Computed values

- C1 Ti1 Zr1 in R3m: r2SCAN meta-GGA in-plane ρ0 × λ (⊥ c) 12.05 10⁻¹⁶ Ω m², ρλ figure of merit for c-axis transport 21.05 10⁻¹⁶ Ω m²
- K1 O3 Ta1 in Pm-3m: GGA-PBEsol θD from the mean sound velocity 606.8 K [experiment: Debye temperature = 594 K (cubic perovskite, from elastic constants)]
- tetragonal MgF2, -1% uniaxial strain parallel to [001]: GGA-PBEsol frequency of the lowest Γ-point optical mode (negative values denote imaginary frequencies) 79.14 cm^-1, mean phonon thermal conductivity κph at a temperature of 300 K 20.48 W/m-K, κL (⊥ c, 300 K) 16.75 W/m-K, lattice thermal conductivity in the c direction at 300 K 27.94 W/m-K, κl,avg (300 K, no isotope scattering) 20.76 W/m-K [experiment: unstrained MgF2 (P42/mnm): thermal conductivity = 14.7 W/(m K) (ceramic, 300 K, hot pressed), thermal conductivity = 21 W/(m K) (single crystal, in the basal plane); unstrained MgF2 (rutile, P42/mnm): thermal conductivity = 21 W/(m K) (single crystal, along c, 300 K)]
- SnSiO4 in Cmmm, on the lattice of SnGeO4: HSE06@PBE theoretical energy gap 2.94 eV
- zinc-blende AlAs in F-43m: GGA-PBE volume 23.6 Å³/atom [experiment: volume = 22.67 Å³/atom (diffraction)]
- zinc-blende GaP in F-43m, +1% biaxial strain parallel to (001): HSE06@PBE theoretical energy gap 2.07 eV [experiment: unstrained GaP (sphalerite, F-43m): band gap = 2.24 eV (298 K)]
- 2H-AgGaO2: GGA-PBEsol elastic constant C33 438.0 GPa, elastic constant C44 16.39 GPa, Voigt-Reuss-Hill Poisson ratio ν_VRH 0.357
- Mo2 Nb1 W1 in Fm-3m: PET-MAD-S 1.6 (machine-learned potential) polycrystalline longitudinal elastic wave velocity vl 5.090 km s⁻¹, aggregate shear-wave velocity VS 2.833 km s⁻¹, θD from the mean sound velocity 370.6 K